Computed values

CaRuRhC2 (space group No. 119) by r2SCAN → mean atomic volume 14.0 Å^3/atom
WO2F (space group Pc) by r2SCAN+U → mean atomic volume 14.5 Å^3/atom
CaAlSiO4(OH) (space group P212121) by r2SCAN → mean atomic volume 9.5 Å^3/atom [measured: volume = 9.51 Å³/atom (diffraction)]
AgUI6 (space group No. 162) by r2SCAN+rVV10 → mean atomic volume 40.0 Å^3/atom
SrCaPd4Ge2 (space group P-6m2) by r2SCAN → mean atomic volume 20.7 Å^3/atom
La5O4(TeO3)2I3 (space group No. 12) by r2SCAN → mean atomic volume 21.1 Å^3/atom
Sc2Pd3Cu4 (space group C2/m) by r2SCAN → mean atomic volume 14.5 Å^3/atom
K2Ca2(CO3)3 (space group R3) by r2SCAN → mean atomic volume 13.2 Å^3/atom [measured: volume = 13.15 Å³/atom (293 K, diffraction)]